Computed values

Within PBEsol, ordered PbSe0.5Te0.5 (R-3m) (in the Sn2SeTe lattice) is found to have a G_VRH of 32.92 GPa, a polycrystalline Young's modulus (Hill) of 84.99 GPa, a C11 of 111.9 GPa, a C12 of 34.97 GPa and a C13 of 57.47 GPa.
Cd5ZnS3Se3 (P3m1) (under biaxial strain of -0.5% in the (0001) plane) was studied in PET-OMat-S (machine-learned potential), where its mean atomic volume equals 26.8 Å^3/atom.
alpha-silver orthovanadate was studied in PBE, where its reciprocal of the direction-averaged inverse hole effective mass equals 1.262 m0.
Within PBE, luzonite-type In0.75Ga0.25As (P-43m) ((001)-plane biaxial strain: +3%, cell clamped out of plane) is found to have an energy relative to the unstrained structure of 16.88 meV per atom and an average in-plane stress (tensile positive) of 2.965 GPa.
InGa2N3 (P3m1) was studied in PBE, where its mean atomic volume equals 13.2 Å^3/atom.
sodium thallide (Cmmm) was studied in rSCAN, where its DOS within ~0.4 eV of EF equals 0.483 states/eV per atom.
InGa2AlO6 (Cm) (at 12 GPa) was studied in PBE (remark: doubtful), where its reciprocal of the direction-averaged inverse hole effective mass equals 3.073 m0.
MnFeCo3Ni3 (Pmm2) (on the lattice of MnFePd3Ni3) was studied in PBEsol, where its DOS within ~0.2 eV of EF equals 1.143 states/eV per atom, its near-EF spin polarization equals -61.69 % and its largest local magnetic moment (spin contribution) equals 3.390 μB.
Within PBEsol, cesium iodide (Fm-3m) is found to have a calculated minimum direct band gap of 3.710 eV. As measured, CsI (CsCl type, Pm-3m) has a band gap of 6.1 eV.
ScBa2TaO6 (Pmm2) was studied in HSE06, where its calculated minimum direct band gap equals 2.615 eV. Measurements on ScBa2TaO6 (Fm-3m) find a band gap of 4.66 eV (powder, diffuse reflectance).
Within GW (G₀W₀@PBE), ZrMoO5 (Pm) (under biaxial strain of +2% in the (010) plane) is found to have a calculated minimum direct band gap of 2.916 eV.
BiTaO4 (Cmmm) was studied in PBE, where its calculated band gap equals 1.74 eV. When BiTaO4 (P-1) is measured, the band gap is 3.06 eV (powder, UV-vis diffuse reflectance).
LiAgTaNbO6 (R3) (-1% strain applied along the [1-100] axis) was studied in PBE, where its calculated band gap equals 2.12 eV.
Within PBEsol, a sheet of Hf4Se3S5 (+2.4% biaxial strain in its plane) is found to have an average distance from each atom to its closest neighbor of 2.578 Å, a separation of the outermost nuclei along the surface normal of 3.171 Å, a minimum first-shell distance around Se of 2.669 Å and a d_max from Se to its first coordination shell of 2.685 Å.
Sn2SbTaO6 (Pmm2) was studied in r²SCAN+rVV10, where its mean atomic volume equals 15.4 Å^3/atom.
PbCdI4 (P3m1) was studied in PET-OMAD-S+D3(BJ) (machine-learned potential), where its lowest ω_opt(Γ) (< 0 if imaginary) equals 20.26 cm-1.
Within optB86b-vdW, Li2RhInO4 (P-3m1) is found to have a mean atomic volume of 12.7 Å^3/atom.
NaCl-type tin monophosphide was studied in r2SCAN (remark: doubtful: it includes the strain energy of another functional's geometry), where its formation energy equals -0.01 eV per atom.
Within MACE-MPA-0 (machine-learned potential), VFeN2 (P-4m2) (-1% strain applied along the [100] axis) is found to have an energy relative to the unstrained structure of 0.422 meV per atom and a σ (uniaxial, tension positive) of -1.386 GPa.
Within r2SCAN, TlSe-type In0.5Ga0.5Se ((110)-plane biaxial strain: +1.5%, cell clamped out of plane) is found to have an average distance from each atom to its closest neighbor of 2.635 Å, a minimum first-shell distance around Ga of 2.441 Å and a d_max from Ga to its first coordination shell of 2.444 Å.
Within LDA, HfZrNi2Si4 (Pm) is found to have a mean atomic volume of 13.7 Å^3/atom.
Ga2S2Se (Imm2) (+1.2% biaxial strain in the (100) plane) was studied in PBE, where its lowest ω_opt(Γ) (< 0 if imaginary) equals 43.81 cm-1.
gallium arsenide (P6_3/mmc) was studied in PBE+D3(BJ), where its DOS within ~0.2 eV of EF equals 0.419 states/eV per atom and its mean carrier speed at the Fermi energy equals 8.896 10⁵ m/s.
Ge2SbGaTe5 (P3m1) (+1.5% biaxial strain in the (0001) plane, other dimensions held) was studied in revPBE, where its DOS within ~0.2 eV of EF equals 0.256 states/eV per atom.
ordered Sc0.6In0.4N (Immm) was studied in PET-OMat-S (machine-learned potential), where its mean atomic volume equals 12.1 Å^3/atom.
Within PBEsol, a sheet of germanium monosulfide is found to have an electron affinity χ of 3.47 eV.
Within PBE, V3Pt5C2 (P4/mbm) is found to have a formation energy of 0.17 eV per atom.
Within PBE, beta-Si3N4 (P63/m) (+6.75% shear strain between [0001] and [11-20]) is found to have a calculated band gap of 4.25 eV. Experimentally, unstrained Si3N4 (amorphous) has a band gap of 5.0 eV (stoichiometric).
Within PBE, YMn2O4 (C2/c) (under biaxial strain of -1% in the (001) plane) (remark: not the ground state) is found to have a length of lattice vector a of 8.820 Å, a unit-cell edge length b of 8.625 Å, a lattice constant c of 6.381 Å, a crystallographic density Dx of 4.781 g/cm^3, an average distance from each atom to its closest neighbor of 2.014 Å and a minimum first-shell distance around Y of 2.224 Å.
SnSi4C3Ge2 (R3m) (at 4.5 GPa) was studied in PBEsol, where its DOS within ~0.2 eV of EF equals 0.171 states/eV per atom.
BaNi2As2O8 (R-3) was studied in PBE+U, where its largest local magnetic moment (spin contribution) equals 1.790 μB. In the lab, it shows an ordered moment of 2 μB (for Ni, 4.2 K, neutron diffraction).
lead metastannate (Pm-3m) (in the PbTiO3 lattice) was studied in r²SCAN+rVV10, where its reciprocal of the direction-averaged inverse hole effective mass equals 0.647 m0.